DFT (LDA) predicts that Zr2GeS5Te (Cm) has a ΔE_f of -1.1 eV atom⁻¹.

DFT (r2SCAN) predicts that γ′-Ni3Al (Pm-3m) (-0.8% biaxial strain in the (001) plane) (remark: without LO-TO splitting) has a maximum zone-center phonon frequency (no LO-TO splitting) of 352 1/cm.

DFT (LDA) predicts that the Fe-Ga compound Fe5Ga (C2/m) has a DOS near E_F (about ±0.2 eV) of 0.636 states/eV per atom, a spin polarisation of the electronic states near the Fermi level of 0.89 % and a largest atomic spin magnetic moment of 2.306 Bohr magnetons.

PBEsol+SOC predicts that gold manganese antimonide (AuMnSb) (P4/nmm) (remark: not the ground state) has a DOS near E_F (about ±0.2 eV) of 0.632 states/eV per atom, a largest atomic spin magnetic moment of 3.091 Bohr magnetons and a highest atom-resolved orbital moment m_L in absolute value of 0.053 Bohr magnetons. Experimentally, AuMnSb (F-43m) has an ordered moment of 4.2 μB (for Mn).

DFT (PBEsol) gives CdBeSSe (P3m1) a c13 of 43.27 GPa, a c33 of 154.9 GPa, a c44 of 21.04 GPa, a Poisson's ratio (Voigt–Reuss–Hill average) of 0.323, a polycrystalline P-wave velocity of 4.649 km/s and a S-wave velocity of the polycrystalline material of 2.378 km/s.

DFT (PBEsol) gives yttrium gallium nitride (Y4GaN5) (Immm) (on the lattice of Sc4GaN5) a lowest Γ-point phonon frequency excluding acoustic modes (imaginary reported as negative) of -201.5 1/cm.

DFT (r2SCAN) predicts that the Hf-Ni-Ga compound HfNi6Ga (P4/mmm) has a ρ(300 K) of 18 μΩ·cm.

optB86b-vdW predicts that scandium arsenide (Sc2As) (P4/nmm) has an atomic volume of 20 Å³ per atom.

DFT (r2SCAN) gives the Cr-Mo-Ru compound CrMoRu (Imma) an atomic volume of 14 Å³ per atom.

hybrid DFT (HSE06) gives Cd3Sn3Se5Te (P3m1) a theoretical electronic band gap of 1.0 eV.

DFT (LDA) predicts that GaSF (R3m) (at 6 GPa) (remark: without LO-TO splitting) has a maximum zone-center phonon frequency (no LO-TO splitting) of 616 1/cm.

LC-ωPBE gives anhydrite (CaSO4) (Cmcm) (-0.8% uniaxial strain along [100]) a theoretical electronic band gap of 13.9 eV.

r2SCANh predicts that Cd3ZnS2Te2 (P3m1) (at 4.5 GPa) has a theoretical minimum vertical band gap of 1.128 eV.

DFT (PBEsol) gives Pd2AuIn4 (C2/m) (remark: doubtful: the k-mesh, or the interpolation on it, may be too coarse) a lowest Γ-point phonon frequency excluding acoustic modes (imaginary reported as negative) of 65.45 1/cm.

DD-r2SCANH gives Ga2GeSe (I-42d) (on the lattice of Ga2GeS) a theoretical electronic band gap of 1.7 eV.

PET-OMAD-S (machine-learned potential) gives N-phase NaNbO3 an atomic volume of 12 Å³ per atom. When it is measured, the volume is 11.93 Å³/atom (84 K, diffraction).

DFT (LDA) gives MgMn2Se2Te (Imm2) (remark: not the ground state; doubtful: the gap is so narrow that the bands may be inverted) an average electron effective mass of 2.07 m_0.

DFT (PBEsol) gives Mg2Cd2Zn2SO5 (C2) (remark: doubtful) a mean electronic dielectric constant ε_∞ of 5.473 and a directionally averaged long-wavelength refractive index of 2.339.

SCAN gives ZrPtGe (P63mc) (remark: doubtful: it includes the strain energy of another functional's geometry) a ΔE_f of -1.2 eV atom⁻¹.

PBEsol+DMFT gives titanium ruthenium cobalt phosphide (TiRuCoP2) (I-4m2) a largest long-lived d-shell local moment in the paramagnetic state of 0.208 Bohr magnetons, a largest instantaneous d-electron local moment of 1.649 Bohr magnetons and an effective mass enhancement of 1.257.

DFT (PBEsol) gives RuIr2Cu (P4/mmm) a lowest Γ-point phonon frequency excluding acoustic modes (imaginary reported as negative) of 114.3 1/cm, a phonon-limited basal-plane resistivity at 300 K of 8.752 μΩ·cm, an e-ph resistivity at 300 K (I ∥ c) of 11.95 μΩ·cm, a λ of 0.430 and a conduction-electron mean free path at 300 K of 6.944 nm.

DFT (r2SCAN) gives MgCd5S2Te4 (P3m1) a lowest Γ-point phonon frequency excluding acoustic modes (imaginary reported as negative) of 19.86 1/cm, a mean phonon thermal conductivity κ_ph at a temperature of 300 K of 3.192 W/m·K, a κ_ph(300 K) perpendicular to the c axis of 3.542 W/m·K and a directionally averaged lattice thermal conductivity at 300 K without isotope scattering of 3.233 W/m·K.

DFT (PBEsol) predicts that Ga4CO4 (I-4) (+1% uniaxial strain along [110]) has a static dielectric constant κ of 8.

PET-OMat-S (machine-learned potential) predicts that magnesium zinc selenide (Mg3ZnSe4) (Amm2) has a Hill-averaged shear modulus G_H of 17.98 GPa, a modulus of elasticity (Hill average) of 47.81 GPa, a Poisson's ratio (Voigt–Reuss–Hill average) of 0.329, a polycrystalline P-wave velocity of 4.426 km/s, a S-wave velocity of the polycrystalline material of 2.233 km/s and a Debye temperature Θ_D from the average sound velocity of 251.2 K.